{"compound": "LaPa3N4", "space_group": "P4/nmm", "system": "spin-restricted", "method": "DFT-r2SCAN", "crystal density [g/cm^3]": 11.63, "E_coh per atom [eV per atom]": 6.98, "N(EF) [per eV per atom]": 0.686}
{"compound": "Li2Hf5B8", "space_group": "P-3m1", "method": "DFT-PBEsol", "rigidity modulus [GPa]": 65, "tensile modulus [GPa]": 159}
{"compound": "wurtzite MgTe", "space_group": "P63mc", "method": "DFT-HSE06", "V/N [Å³ per atom]": 33.8, "measured": "volume 32.42 Å³/atom (diffraction)"}
{"compound": "Li3Ti3V5Co8Ge8", "space_group": "R3m", "method": "TASK", "calculated Eg [eV]": 1.08}
{"compound": "Tl2Si3O7", "space_group": "P-421m", "method": "DFT-r2SCAN", "remark": "without LO-TO splitting", "top zone-centre optical mode [1/cm]": 1077}
{"compound": "Zr5Cd2PbB8", "space_group": "P3m1", "method": "DFT-r2SCAN", "V/N [Å³ per atom]": 13.7}
{"compound": "LaAu5", "space_group": "P6/mmm", "method": "DFT-r2SCAN", "mean formation energy of a set of vacancies [eV]": 0.51}
{"compound": "PbBi5O7(NO3)4F", "space_group": "P1", "method": "optB86b-vdW", "V/N [Å³ per atom]": 12.9}